Calculated properties

Q: What does HSE06 give for dicobalt silicide (No. 225) (biaxial ε_∥ = -1%, (001) plane)?
A: The theoretical band gap is 0.0 eV.
When unstrained Co2Si (Pnma) is measured, the band gap is 0 eV (metallic, no gap).

Q: What does r²SCAN+SOC give for BSiGeP (No. 9)?
A: The theoretical band gap is 0.6 eV.

Task: estimate the HISS+SOC result for Ag₂Ga₂S₃Te (No. 156) (pressure: 1 GPa).
Answer: theoretical band gap 0.0 eV

Q: What does OFR2 give for Mo₇Ir intermetallic (No. 200)?
A: The theoretical band gap is 0.0 eV.

Task: estimate the HSE06 result for β-tungsten disilicide.
Answer: theoretical band gap 0.4 eV
Experimentally, WSi2 (hexagonal, P6222) has a band gap of 0.4 eV (film, from temperature dependence of resistivity, resistivity versus temperature).

Q: What does r²SCAN+D3(BJ) give for GeSiC₂ (No. 187) (pressure: 4.5 GPa)?
A: The theoretical band gap is 1.4 eV.

Q: What does HSE06 give for Cd3Zn2S4Te (R3m)?
A: The theoretical band gap is 1.2 eV.

Task: estimate the HSE06 result for Cu₃Zn₅ intermetallic (No. 65).
Answer: theoretical band gap 0.0 eV

Q: What does PBEsol give for the scandium aluminum nitride ScAlN₂ (No. 115)?
A: The theoretical band gap is 2.1 eV.

Task: estimate the LDA result for strontium gallate (No. 227).
Answer: theoretical band gap 2.0 eV
When SrGa2O4 (phase not stated) is measured, the optical gap is 4.7 eV (optical absorption).

Q: What does r²SCANh give for the gallium lead bromide Ga₂PbBr₆ (No. 146) (-4.5% (0001) biaxial strain, out-of-plane dimension fixed)?
A: The theoretical band gap is 3.7 eV.

Q: What does HSE06@PBE give for NaNCO (No. 160) (pressure: 5 GPa)?
A: The theoretical band gap is 6.1 eV.

Task: estimate the CAM-B3LYP result for bismuth tungstate (No. 41).
Answer: theoretical band gap 6.2 eV

Q: What does HSE06 give for CaTlSCl (R3m)?
A: The theoretical band gap is 3.3 eV.

Q: What does PBEsol give for LaAu₂Pt₃ intermetallic (No. 65)?
A: The theoretical band gap is 0.0 eV.

Q: What does r2SCAN give for the indium gallium nitride InGaN₂ (No. 160) (pressure: 4 GPa)?
A: The theoretical band gap is 0.6 eV.
As measured, In0.5Ga0.5N (alloy, wurtzite, P63mc) has a band gap of 1.75 eV (film, 295 K, optical absorption).

Task: estimate the HSE06 result for LaAgZnAl2 (I-4m2).
Answer: theoretical band gap 0.0 eV

Q: What does r2SCAN give for CdZn3Te4 (Pm) (on the lattice of MgZn3Te4)?
A: The theoretical band gap is 1.5 eV.

Task: estimate the HSEsol result for Ir₂RhPt intermetallic (No. 119).
Answer: theoretical band gap 0.0 eV

Task: estimate the LDA result for zircon-type yttrium orthovanadate.
Answer: theoretical band gap 3.0 eV
In the lab, it shows a band gap of 3.8 eV (zircon, single crystal, optical absorption and reflectance).

Q: What does HSE12 give for the aluminum gallium oxide Al₃GaO₄ (No. 1) (uniaxial strain ε = -2.4% along [001])?
A: The theoretical band gap is 3.8 eV.

Q: What does MS2 give for the lanthanum palladium zinc germanide LaPdZnGe₂ (No. 119) (biaxial ε_∥ = -1%, (110) plane)?
A: The theoretical band gap is 0.0 eV.

Q: What does r²SCAN50 give for AlB₄N₅ (No. 119) (pressure: 7.5 GPa)?
A: The theoretical band gap is 7.6 eV.

Q: What does HISS give for La4O (Pm-3m)?
A: The theoretical band gap is 0.0 eV.

Q: What does vdW-DF2 give for rhodium (No. 194) (biaxial ε_∥ = -1%, (0001) plane)?
A: The theoretical band gap is 0.0 eV.
As measured, unstrained Rh (Fm-3m) has a band gap of 0 eV (a metal, no gap).

Task: estimate the HSE06 result for the rubidium zinc antimonide RbZnSb (No. 187).
Answer: theoretical band gap 1.1 eV

Task: estimate the HSE06 result for KCaI₂Br (No. 1) (biaxial ε_∥ = +3%, (001) plane).
Answer: theoretical band gap 4.9 eV

Task: estimate the HISS result for Zn4Pt2GaSi (P-6m2).
Answer: theoretical band gap 0.0 eV

Q: What does HSE06 give for Ta₈MnMo intermetallic (No. 2) (pressure: 10 GPa)?
A: The theoretical band gap is 0.0 eV.

Task: estimate the PBE0 result for the yttrium scandium gallium nitride Y₃Sc₂Ga₂N₇ (No. 166).
Answer: theoretical band gap 2.1 eV

Task: estimate the PBEsol+DMFT result for LaMn2Ga2 (I4/mmm) (remark: not the ground state).
Answer: theoretical band gap 0.0 eV

Q: What does HSE06 give for tungsten diphosphide (No. 12) (uniaxial strain ε = +3% along [100])?
A: The theoretical band gap is 0.0 eV.
Experimentally, unstrained WP2 (Cmc21) has a band gap of 0 eV (a metal, no gap).